DFT (LDA) predicts that Co3Al2 [No. 123] has a mean density of states in a window of roughly ±0.2 eV centred on EF of 0.701 states/eV per atom, a DOS spin polarization near EF of -34.65 % and a maximum atom-resolved spin moment of 1.744 μ_B.
LDA (VWN) predicts that La2GeI2 [No. 166] (at p = 8 GPa) has a theoretical VBM–CBM gap of 0.00 eV.
PET-MAD-S 1.6 (machine-learned potential) gives Mg6Pd8SbAs [No. 10] (biaxially strained by -0.5% in the (001) plane) an energy relative to the unstrained structure of 0.517 meV atom⁻¹ and a ⟨σ∥⟩ (tension positive) of -1.001 GPa.
DFT (LDA) predicts that KBeP [No. 194] has a hole eff. mass (directional harmonic avg.) of 0.407 m_e.
MS0 predicts that TiNi [No. 129] has an average volume per atom of 13.4 Å³ per atom. In experiments on TiNi (P21/m), the volume is 13.69 Å³/atom (diffraction).
PBEsol+D3 predicts that Ba2CaNAs [No. 123] (lattice fixed to that of Sr2CaNAs) has a mean density of states in a window of roughly ±0.2 eV centred on EF of 0.251 states/eV per atom.
DFT-PBEsol predicts that BaTl2Se2O8 [No. 166] has an average volume per atom of 16.7 Å³ per atom.
rev-vdW-DF2 predicts that Zr3Si5C6Ge2 [No. 156] has a formation energy of -0.01 eV per atom.
evGW0@PBEsol predicts that YAuOS [No. 67] (lattice fixed to that of LaAuOS) has a theoretical VBM–CBM gap of 1.00 eV.
DFT (r2SCAN) gives PbSnZnSe3 [No. 11] a me* of 0.27 m_e.
PBEsol+SOC gives Au4CuIn [F-43m] a mean density of states in a window of roughly ±0.2 eV centred on EF of 0.390 states/eV per atom.
PET-OMat-S (machine-learned potential) gives La3Co7Pd2 [R-3m] (remark: without LO-TO splitting) a highest phonon wavenumber at q = 0 (without LO–TO splitting) of 215 cm-1.
OFR2 gives CaLiBi [P4/nmm] a formation energy of -0.87 eV per atom.
HSE06+D3 predicts that NO2 [No. 2] (at p = 1.5 GPa) has a lattice parameter a of 3.908 Å, a lattice parameter b of 3.863 Å, a c-axis length of 5.046 Å, a density of 2.108 g/cc, a mean nearest-neighbour distance of 1.188 Å and a shortest bond length from O to its first coordination sphere of 1.187 Å. When NO2 (solid, Im-3) at ambient pressure is measured, the density is 1.979 g/cm³ (78 K).
PBE0 gives C6H16B2Cl4N2 [No. 2] a theoretical min. direct gap of 8.315 eV.
GW (G0W0@HSE06) gives RhTeCl [No. 12] a theoretical VBM–CBM gap of 1.77 eV. Experimentally, it has a band gap of 0.7 eV (295 K, transmission EELS excitation onset).
DFT-PBEsol predicts that a sheet of ordered W0.5Mo0.5Te2 has a mean density of states in a window of roughly ±0.2 eV centred on EF of 0.204 states/eV per atom.
DFT (r2SCAN) predicts that NbCoCu4 [No. 216] (biaxially strained by +3% in the (001) plane) (remark: doubtful: the average over energy may be far from the value at the Fermi level itself, and can even change the other way) has a mean density of states in a window of roughly ±0.2 eV centred on EF of 0.377 states/eV per atom.
DFT (LDA) predicts that C2Br3N [No. 36] (at p = 3 GPa) has a hole eff. mass (directional harmonic avg.) of 1.186 m_e.
MACE-MPA-0 (machine-learned potential) gives WTiSn2Se8 [No. 12] (biaxially strained by +0.5% in the (001) plane) an energy relative to the unstrained structure of 0.222 meV atom⁻¹ and a ⟨σ∥⟩ (tension positive) of 0.272 GPa.
DFT-PBEsol predicts that Co6BSnPb [No. 216] has a mean density of states in a window of roughly ±0.4 eV centred on EF of 1.288 states/eV per atom, a DOS spin polarization near EF of -28.59 % and a maximum atom-resolved spin moment of 0.478 μ_B.
DFT-PBEsol predicts that MnAgCu2 [No. 166] (at p = 5 GPa) has a theoretical VBM–CBM gap of 0.00 eV.
hybrid DFT (HSE06) gives Y2MnZrS6 [R3] (+0.8% biaxial strain in the (10-10) plane) a theoretical VBM–CBM gap of 2.59 eV.
DFT-PBEsol gives Co3Pb2Al [No. 139] (lattice fixed to that of Co3Ga2Al) a mean density of states in a window of roughly ±0.4 eV centred on EF of 0.748 states/eV per atom and a maximum atom-resolved spin moment of 0.004 μ_B.
AM05 gives inverse perovskite La3InN (biaxially strained by +4.5% in the (001) plane) (remark: without LO-TO splitting) a highest phonon wavenumber at q = 0 (without LO–TO splitting) of 351 cm-1.
DFT-PBEsol predicts that HfPd4Al3 [No. 166] has a formation energy of -0.83 eV per atom.
DFT (LDA) gives GaB3NPAs2 [No. 8] a me* of 0.48 m_e.
TM predicts that wurtzite AlN [P63mc] (+1.5% shear strain between [1-100] and [11-20]) has a hole eff. mass (directional harmonic avg.) of 0.694 m_e, an energy relative to the unstrained structure of 0.897 meV atom⁻¹ and a σ_shear of 1.849 GPa.
DFT-PBEsol gives Al3In3Sb4As2 [No. 156] a Voigt–Reuss–Hill shear modulus of 24.86 GPa, an E_Hill of 64.19 GPa, a single-crystal elastic constant C11 of 87.75 GPa, a single-crystal elastic constant C12 of 35.79 GPa, a single-crystal elastic constant C13 of 29.05 GPa and a single-crystal elastic constant C33 of 97.84 GPa.
DFT-PBEsol gives Mg2LaBiO6 [R3] (R3 order with 25% unlike pairs) an average volume per atom of 12.6 Å³ per atom.
DFT (r2SCAN) predicts that Ca3Ga [P4/mmm] has an average volume per atom of 33.2 Å³ per atom.
DFT (r2SCAN) gives Ir3Pb7 [No. 229] (lattice fixed to that of Ir3Sn7) a reflectance R at λ = 589 nm of 50.67 %, a refractive index at a wavelength of 589 nm of 4.219, an imaginary refractive index (589 nm) of 2.640, a refractive index at a wavelength of 193 nm of 1.250 and an imaginary refractive index (193 nm) of 2.619.